How well do first-principles methods describe C6H6NNaO3S (P21/c)?

### Volume
| source | value | notes |
|---|---|---|
| r2SCAN+rVV10 | 10.46 Å³/atom | calculated |
| lab | 10.87 Å³/atom | 120 K, diffraction |
| lab | 11.04 Å³/atom | 298 K, diffraction |